First-principles data

compound	space group	system	observed	method	average volume per atom [Å³/atom]
Al6C3N2	R-3m	+1% uniaxial strain along [1-100]	unstrained Al6C3N2 (R-3m): volume 11.08 Å³/atom (diffraction)	MACE-MPA-0 (machine-learned potential)	11.6
Ta-Ni-Mo compound Ta2NiMo6	C2/m	-	-	r2SCAN	15.7
CaPtSb2	P4/nmm	-	-	r2SCAN	24.7
W5MoN6	P3m1	+1% biaxial strain in the (0001) plane	-	BEEF-vdW	12.1
Ag-Cu-Sn compound Ag3Cu3Sn2	R3m	at 6 GPa	-	r2SCAN	15.7
Mo6SnPb	Pm-3	-	-	PBEsol	16.5
W3As4	I4/mmm	-	-	r2SCAN	16.2
tin(IV) fluoride	C2/c	at 4 GPa	SnF4 (I4/mmm) at ambient pressure: volume 13.01 Å³/atom (diffraction)	r2SCAN+D3(BJ)	10.7